DFT results

Q: What does MACE-MPA-0 (machine-learned potential) give for TiAl$_{2}$BaO$_{6}$ (P2$_{1}$/m) (remark: without LO-TO splitting)?
A: The highest optical phonon frequency at Γ is 824 cm⁻¹.

Q: What does DFT (PBEsol) give for AlCu (Pm-3m) (on the lattice of NiAl) (remark: without LO-TO splitting)?
A: The highest optical phonon frequency at Γ is 308 cm⁻¹.

Q: What does DFT (PBEsol) give for Al$_{2}$GaN$_{3}$ (P3m1) (+1% biaxial strain in the (11-20) plane) (remark: without LO-TO splitting)?
A: The highest optical phonon frequency at Γ is 756 cm⁻¹.

Q: What does DFT (PBE) give for NbTa$_{2}$C$_{3}$ (I4/mmm) (remark: without LO-TO splitting)?
A: The highest optical phonon frequency at Γ is 613 cm⁻¹.

Q: What does MACE-MPA-0 (machine-learned potential) give for CoBe$_{5}$O$_{6}$ (Cm) (remark: not the ground state; without LO-TO splitting)?
A: The highest optical phonon frequency at Γ is 860 cm⁻¹.

Task: estimate the PET-OMAD-S (machine-learned potential) result for ordered Sc$_{0.5}$In$_{0.5}$N (R-3m) (+2.4% biaxial strain in the (0001) plane, other dimensions held) (remark: without LO-TO splitting).
Answer: highest optical phonon frequency at Γ 540 cm⁻¹

Q: What does GFN1-xTB (tight binding) give for ordered Si$_{0.5}$Ge$_{0.5}$ (Cm) (at 0.5 GPa) (remark: without LO-TO splitting)?
A: The highest optical phonon frequency at Γ is 435 cm⁻¹.
When Si0.5Ge0.5 (diamond-type random alloy, Fd-3m) is measured, the highest zone-centre phonon is 490 cm⁻¹ (film, 300 K, Raman scattering).

Q: What does PET-OMAD-S (machine-learned potential) give for delafossite InCuO$_{2}$ (+0.75% biaxial strain in the (11-20) plane) (remark: without LO-TO splitting)?
A: The highest optical phonon frequency at Γ is 638 cm⁻¹.
Experimentally, unstrained InCuO2 (3-layer polytype, R-3m) has a highest zone-centre phonon of 678 cm⁻¹ (powder, Raman).